First-principles data

Task: estimate the DFT (LDA) result for TiFeCoSi (F-43m, #216) (+1.5% biaxial strain parallel to (001), zero out-of-plane strain) (remark: doubtful: the smearing may have much effect on the result).
Answer: magnetization M 0.2 μ_B/atom
Measurements on unstrained TiFeCoSi (F-43m) find a saturation moment per atom of 0.3108 μB (magnetometry).

Q: What does DFT-PBEsol give for RbErTe2 (R-3m, #166)?
A: The magnetization M is 0.7 μ_B/atom.

Task: estimate the mBEEF result for WCo5 (P-62m, #189).
Answer: magnetization M 1.0 μ_B/atom

Task: estimate the DFT-HSE06 result for Cs2MnI5Br (I4mm, #107).
Answer: magnetization M 0.3 μ_B/atom

Q: What does MS-PBEl give for manganese telluride (MnTe) (F-43m, #216)?
A: The magnetization M is 2.5 μ_B/atom.

Q: What does DFT-r2SCAN give for L12 VNi3?
A: The magnetization M is 0.3 μ_B/atom.

Q: What does DFT-PBEsol give for EuAgTeF (P4/nmm)?
A: The magnetization M is 1.7 μ_B/atom.

Q: What does revTPSS give for CoSi2N2S2 (C2/m, #12) (at a pressure of 2 GPa)?
A: The magnetization M is 0.1 μ_B/atom.

Q: What does r²SCAN+rVV10 give for Pt2CoAl (P4/mmm, #123)?
A: The magnetization M is 0.5 μ_B/atom.

Q: What does DFT-PBEsol give for MnCo2Sn (Fm-3m) (+3% biaxial strain in the (001) plane, other dimensions held)?
A: The magnetization M is 1.3 μ_B/atom.
When unstrained MnCo2Sn (Fm-3m) is measured, the saturation moment per atom is 1.27 μB.

Task: estimate the optB88-vdW result for WCoRu (Imm2, #44).
Answer: magnetization M 0.3 μ_B/atom

Q: What does DFT-HSE06 give for BaAg2MoS4 (I222) (remark: not the ground state)?
A: The magnetization M is 0.2 μ_B/atom.

Q: What does optB86b-vdW give for D019 Fe3Ga (-0.8% equibiaxial strain in (10-10))?
A: The magnetization M is 1.5 μ_B/atom.

Q: What does DFT-PBEsol give for V2HfWS8 (Pmm2, #25)?
A: The magnetization M is 0.1 μ_B/atom.

Task: estimate the WC result for GdZn2Al2 (I4/mmm, #139).
Answer: magnetization M 1.4 μ_B/atom

Q: What does LAK give for Heusler FeCo2Ge (Fm-3m, #225) (+2.4% [110] uniaxial strain)?
A: The magnetization M is 1.5 μ_B/atom.
Measurements on unstrained FeCo2Ge (Fm-3m) find a saturation moment per atom of 1.525 μB (polycrystal, magnetometry).

Q: What does DFT-PBEsol give for Ta2Ti3C2N3 (P3m1, #156) (at the lattice parameters of Ta2Mo3C2N3)?
A: The magnetization M is 0.1 μ_B/atom.

Q: What does DFT-r2SCAN give for Nb2MoCo (P4/mmm, #123) (+3.6% [001] uniaxial strain)?
A: The magnetization M is 0.3 μ_B/atom.

Q: What does DFT-PBEsol give for MnAu5 (Cmmm)?
A: The magnetization M is 0.7 μ_B/atom.

Q: What does DFT-PBEsol give for TaVCo6 (Cmmm, #65)?
A: The magnetization M is 0.5 μ_B/atom.

Q: What does TM give for VPdSi (P63/mmc)?
A: The magnetization M is 0.1 μ_B/atom.

Q: What does DFT-r2SCAN give for CdMn2SnO6 (R3) (on the lattice of ZnMn2SnO6)?
A: The magnetization M is 0.8 μ_B/atom.

Q: What does HISS give for MnRhCoSi (F-43m, #216)?
A: The magnetization M is 1.3 μ_B/atom.

Task: estimate the DFT-PBEsol result for FeGe2 (I4/mcm) (-2.4% uniaxial strain along [001]).
Answer: magnetization M 0.4 μ_B/atom

Task: estimate the TM result for η-Mn3N2 (I4/mmm) (-1.5% biaxial strain in the (001) plane).
Answer: magnetization M 0.0 μ_B/atom

Q: What does r²SCAN+SOC give for alpha-Sr2VO4?
A: The magnetization M is 0.1 μ_B/atom.

Task: estimate the HISS result for Ca2MgVO4 (Cmmm) (remark: not the ground state).
Answer: magnetization M 0.4 μ_B/atom

Task: estimate the rSCAN result for MgMnPt2 (Pmmm, #47) (at a pressure of 3 GPa).
Answer: magnetization M 0.0 μ_B/atom

Q: What does AM05 give for RuTiAl (I4mm, #107)?
A: The magnetization M is 0.2 μ_B/atom.

Task: estimate the DFT-PBEsol result for V2Zn3 (P-1).
Answer: magnetization M 0.1 μ_B/atom

Task: estimate the PBEsol+SOC result for Sc4Zr2Cr2ON (I4/mmm, #139).
Answer: magnetization M 0.5 μ_B/atom

Q: What does DFT-r2SCAN give for Sr2MnO3 (Immm) (-0.5% uniaxial strain along [010])?
A: The magnetization M is 0.6 μ_B/atom.